How well do first-principles methods describe Sm4GaSbS9 (Aea2)?

Volume
- calculated, r²SCAN: 23.04 Å³/atom
- calculated, LDA: 21.44 Å³/atom
- calculated, LAK: 23.99 Å³/atom
- calculated, PBE: 23.3 Å³/atom
- calculated, HSE06: 22.95 Å³/atom
- calculated, rev-vdW-DF2: 22.61 Å³/atom
- calculated, vdW-DF-cx: 22.19 Å³/atom
- calculated, rVV10: 23.49 Å³/atom
- calculated, HSEsol: 22.17 Å³/atom
- calculated, revPBE+D3: 21.87 Å³/atom
- calculated, revPBE: 23.99 Å³/atom
- calculated, PBEsol: 22.07 Å³/atom
- calculated, vdW-DF3-opt2: 22.47 Å³/atom
- calculated, r²SCAN+rVV10: 22.64 Å³/atom
- experiment: 22.52 Å³/atom (293 K, diffraction)